Calculated properties

Zn2SnAs3 (Cm, no. 8), Imm2 ordered phase / HSE (remark: doubtful: it includes the strain energy of another functional's geometry) / energy relative to the ordered Cc structure: 0.665 meV atom⁻¹
ordered Mg0.4Hg0.6S (I-4m2, no. 119) / GGA-PBEsol / theoretical energy gap: 0.7 eV
BeAg2HfS4 (I-42m, no. 121) / vdW-DF3-opt2 / volume per atom: 21 Å^3/atom
Cr6FeCoB4 (Amm2), -1.6% biaxial strain in the (001) plane / r²SCAN / volume per atom: 9 Å^3/atom
VFe (Imma, no. 74) / SCAN (remark: doubtful) / magnetic moment per atom: 0.5 Bohr magnetons per atom [lab value: VFe (Pm-3m): net moment = 0.41 μB/atom (roughly)]
RuPt6Ag3 (P3m1, no. 156) / optPBE-vdW / density of states N(E) averaged over approximately EF ± 0.2 eV: 1.022 states/eV per atom
AgInSe2 (R-3m, no. 166) / LDA / ΔHf: -0.4 eV per atom [lab value: AgInSe2 (I-42d): formation enthalpy = -0.6265 eV/atom]
VPd5 (Cmmm, no. 65), (100) in-plane biaxial strain of -1.6% / GGA-PBEsol / volume per atom: 14 Å^3/atom
Na2ZnSiSe4 (I-4, no. 82) / HSE / volume per atom: 26 Å^3/atom
Rb2SBr4 (I4/mmm, no. 139) / HSE / theoretical minimum direct band gap: 3.180 eV
ordered Ba1.5Sr0.5GeO3 (P-3m1, no. 164) / GGA-PBEsol / volume per atom: 18 Å^3/atom
In2AlN3 (P3m1, no. 156) / LAK / volume per atom: 14 Å^3/atom
LiNbIrTl (F-43m, no. 216) / vdW-DF-C09 (remark: without LO-TO splitting) / highest-frequency Γ mode without LO–TO splitting: 396 cm⁻¹
ordered In0.75Ga0.25N (P3m1, no. 156) / PBEsol+D3(BJ) (remark: doubtful: it includes the strain energy of another functional's geometry) / ΔHf: -0.2 eV per atom
Fe3CoCr8O16 (P-4m2, no. 115) / PBE+U / volume per atom: 11 Å^3/atom
ordered SnS0.2Te0.8 (C2/m, no. 12), cell parameters taken from Ge5STe4 / r²SCAN / average distance from each atom to its closest neighbor: 2.860 Å / mean distance d_avg of the 6 nearest atoms from the Sn site: 2.935 Å
Pd4AgCuAl2 (R-3m, no. 166) / PET-OMat-S (machine-learned potential) / volume per atom: 15 Å^3/atom
Fe4CoAl2 (R-3m) / LDA / density of states N(E) averaged over approximately EF ± 0.2 eV: 0.803 states/eV per atom / spin polarization ratio near the Fermi energy: 42.96 % / largest on-site spin moment: 1.992 μ_B
Au6In5Bi (R32, no. 155), +1.5% strain applied along the [1-100] axis / HSE / theoretical energy gap: 0.0 eV
CO (Pnma, no. 62), P = 1 GPa / HSE06+D3 / theoretical energy gap: 7.1 eV
Y2Ni3 (Cmce), on the lattice of Sc2Ni3 / r²SCAN / Debye temperature from elastic constants: 321.1 K
Sn3Pb3STe5 (Cm, no. 8) / PET-OMAD-S (machine-learned potential) (remark: without LO-TO splitting) / highest-frequency Γ mode without LO–TO splitting: 162 cm⁻¹
ordered In0.75Al0.25Sb0.375As0.625 (R3m, no. 160), P = 4 GPa / PET-MAD-S 1.6 (machine-learned potential) / volume per atom: 27 Å^3/atom
V2MoSe4Te2 (P3m1, no. 156), cell parameters taken from Ta2MoSe4Te2 / r²SCAN+rVV10 / density of states N(E) averaged over approximately EF ± 0.2 eV: 0.265 states/eV per atom / spin polarization ratio near the Fermi energy: 43.36 % / largest on-site spin moment: 1.240 μ_B
Cr2Se3 (P-31c) / PET-OMat-S (machine-learned potential) / ΔHf: -0.5 eV per atom [lab value: Cr2Se3 (γ): formation enthalpy = -246.7 kJ/mol, or -0.5114 eV/atom (298.15 K, from Gibbs energy at 453 K and calorimetric entropies, electrochemical cell)]
V2MnIr9 (P4/mmm, no. 123) / GGA-PBEsol (remark: not the ground state; without LO-TO splitting) / highest-frequency Γ mode without LO–TO splitting: 261 cm⁻¹
MnFeCoNi5 (Amm2, no. 38) / MACE-MPA-0 (machine-learned potential) (remark: without LO-TO splitting) / highest-frequency Γ mode without LO–TO splitting: 269 cm⁻¹
SrCaIn2Al2Te8 (P422) / GGA-PBEsol / ΔHf: -0.7 eV per atom
ordered Hf0.5Ti0.5S1.25Se0.75 (Pm, no. 6) / HSE06+D3 / volume per atom: 22 Å^3/atom
K2AgMnBr6 (C2/m), spins alternating (010) planes / GGA-PBEsol / largest on-site spin moment: 3.726 μ_B / total energy relative to the ferromagnetically initialized calculation: 80.67 meV per Mn atom
α-cristobalite SiO2 (P4_12_12, no. 92) / GGA-PBEsol / hole eff. mass (directional harmonic avg.): 1.786 m₀
Pb4CaO5 (I4/m, no. 87) / MACE-MPA-0 (machine-learned potential) / volume per atom: 19 Å^3/atom